DFT results

When the neutral oxygen self-interstitial in BaSrZrTiO6 (space group No. 216) (pure-element reservoirs, 30-atom supercell) is calculated with GGA-PBEsol, the E_form is 3.37 eV.
We ran PBEsol+D3 on the (100) facet of In3AsSb2 (space group No. 44) (4.6 Å slab) (remark: doubtful: it includes the strain energy of another functional's geometry) and found that its surface energy γ is 0.53 J m⁻².
When the (001) facet of pyrite-type iridium dioxide (4.9 Å slab) is calculated with SevenNet-0 (machine-learned potential), the surface energy γ is 0.90 J m⁻².
Experimentally, TiCrP (P-62m) has a = 6.4, c = 3.29 Å (diffraction). When TiCrP (space group No. 189) is calculated with GGA-PBE, the lattice parameter a is 6.405 angstrom, the lattice parameter c is 3.241 angstrom, the mass density is 5.661 g/cm3, the average nearest-neighbor distance is 2.404 angstrom and the smallest interatomic separation is 2.295 angstrom.